First-principles data

* Cs2NaTa3O9 (space group P-3m1): optB86b-vdW (remark: doubtful) hole mass (harmonic mean over directions) 1.493 m_e
* Cd5Se4Te (space group R3m): r²SCAN theoretical band gap 0.47 eV; vs experiment: CdSe0.8Te0.2 (alloy, P63mc): band gap 1.56 eV (film, optical absorption)
* MgYPdAg (space group F-43m): r²SCAN phonon-limited resistivity at 300 K 23.1 μΩ cm
* RhIr3 (space group Cmmm): BEEF-vdW theoretical band gap 0.00 eV
* ScAgCd2 (space group Fm-3m), +0.8% biaxial strain in the (111) plane: r²SCAN lowest optical phonon at the zone centre (negative if imaginary) 99.00 cm⁻¹
* RuSn2 (space group I4/mcm), -2% biaxial strain in the (110) plane: PBEsol (remark: without LO-TO splitting) top optical phonon 253 cm-1
* Ti4N (space group Cmmm): LDA energy of formation -0.93 eV/atom
* CsAg2YCl6 (space group R-3): rVV10 volume 32.7 Å³/atom